PBE+D3(BJ) predicts that a neutral missing tellurium atom (VTe) (site 3 of 3) in trigonal Hf2ZrSe3Te3 (P3m1) (vs. pure elements, 36 atoms/cell) has an energy of formation of 3.23 eV.
PBE+D3(BJ) gives monoclinic SnMgO2(010) surface (P21/m) (film thickness 3.5 Å) a computed direct band gap of 1.709 eV.
mBJ gives silicon at the aluminum position (SiAl) (4-fold site) in trigonal Al2NP (P3m1) (1 in every 18, with -2% equibiaxial strain parallel to (0001) in the ordered crystal's frame) (remark: doubtful) a net spin magnetisation per cell of 0.000 μ_B and a largest local spin magnetic moment μ_spin of 0.000 μ_B.
PBE+D3(BJ) predicts that a 2D sheet of monoclinic InGaSSe (Cm) (1 ML) has an E_f of -0.52 eV per atom.
optB88-vdW predicts that trigonal IrAsI (P3m1) has a wavenumber of the lowest-lying optical phonon at the Brillouin zone centre (negative if imaginary) of 90.77 1/cm.
DFT-PBEsol gives Tl3AsSe3 (R3m) a computed direct band gap of 0.228 eV. Experiment gives Tl3AsSe3 (R3m) a band gap of 1.3 eV.
AM05 gives barium at the strontium position (BaSr) (site 2 of 2) in monoclinic Sr3Ca2O5 (C2/m) (substituted fraction x = 1/9) (remark: doubtful: it includes the strain energy of another functional's geometry) a substitution energy of 0.67 eV.
DFT (LDA) predicts that titanium at the antimony position (TiSb) (next to 2 S, 2 Se and 1 Te) in monoclinic AsSb3STe2Se3 (Cm) (substituted fraction x = 1/9) (remark: doubtful: it includes the strain energy of another functional's geometry) has a substitution energy of -1.55 eV.
DFT-PBE gives cubic PbF2 a computed band gap Eg of 4.34 eV. In experiments on it, the band gap is 5.84 eV (298 K, reflectance).
DFT (LDA) predicts that the (001) surface of InBi (P4/nmm) (14.7 Å film) (remark: doubtful: it includes the strain energy of another functional's geometry) has a surface energy per unit area of 0.37 J m-2.
hybrid DFT (HSE06) gives rock salt BaTe(110) surface (film thickness 9.8 Å) a valence band maximum below the vacuum level of 4.49 eV. In experiments on BaTe (cubic, Fm-3m), the ionisation energy is 4.8 eV (298 K, photoelectric threshold).
hybrid DFT (HSE06) predicts that the (110) surface of chalcopyrite CuInSe2 (I-42d) (8.2 Å film) has a computed band gap Eg of 1.58 eV. In experiments on bulk CuInSe2 (chalcopyrite, I-42d), the band gap is 1.01 eV (quoted experimental gap-composition relation).